At the r²SCAN level, Mo5Ge3 in P63/mcm shows an average volume per atom of 15.2 Å³/atom.
In the lab, InP (F-43m) shows a band gap of 1.35 eV (300 K). At the PBE0 level, zinc-blende InP in F-43m (on the r2SCAN+rVV10 structure) shows a calculated smallest valence-to-conduction band separation at the same k-point of 2.01 eV.
Experimentally, ScCo2 (Fd-3m) has a volume of 13.63 Å³/atom (diffraction). At the r2SCANh level, cubic Laves phase ScCo2 shows an average volume per atom of 14.4 Å³/atom.
In experiments on Bi2Te3 (R-3m), the shear modulus is 18 GPa (polycrystal, 300 K, resonant ultrasound), the Young's modulus is 32 GPa, the C11 is 68.47 GPa (single crystal, 300 K, sound velocity), the C12 is 21.77 GPa (single crystal, 300 K) and the C13 is 27.04 GPa (single crystal, 300 K). At the r2SCAN+D3 level, rhombohedral Bi2Te3 in R-3m shows a shear modulus of a randomly oriented polycrystal of 18.2 GPa, an isotropic modulus of elasticity E of 45.0 GPa, an isotropic transverse contraction ratio of 0.239, a C11 of 69.4 GPa, a C12 of 18.2 GPa and a C13 of 17.7 GPa.
As measured, KTaO3 (Pm-3m) has an electronic permittivity of 4.3 (single crystal, infrared reflectivity). At the RPBE level, perovskite KTaO3 shows a high-frequency dielectric constant of 5.41.
As measured, EuS (Fm-3m) has a Debye temperature of 276 K (NaCl type, from elastic constants). At the optB88-vdW level, rocksalt EuS shows a longitudinal velocity of sound of 4.25 km/s, a shear sound velocity of 2.58 km/s and a T_Debye of 285 K.
When BeCl2 (Ibam) is measured, a = 5.285, b = 9.807, c = 5.227 Å (diffraction, on the paper's own axes). At the r2SCAN+D3 level, alpha-BeCl2 in Ibam shows an a-axis length of 5.178 angstrom, a b lattice parameter of 9.737 angstrom and a unit-cell edge length c of 5.203 angstrom.
According to r2SCANh, half-Heusler HfCoSb in F-43m has a calculated VBM–CBM gap of 1.71 eV.
Measurements on LiN3 (C2/m) find a formation enthalpy of 2.6 kcal/mol (298 K). According to optB88-vdW, LiN3 in C2/m has an E_f of -0.24 eV per atom.
According to vdW-DF3-opt2, Cs5P5Se12 in P-4 has an E_f of -0.62 eV per atom.
Experiment gives CsI (Pm-3m) a = 4.567 Å (CsCl type, powder, 300 K, X-ray diffraction). According to HSEsol, CsCl-type CsI in Pm-3m has an a-axis length of 4.537 angstrom.
In the lab, HgCl2 (Pnma) shows a band gap of 4.4 eV. According to r2SCAN+rVV10 with independent particles and HSE06's gap, where absorption reaches 1 per μm, HgCl2 in Pnma (on the r2SCAN+rVV10 structure) has a calculated Eg (optical) of 4.57 eV.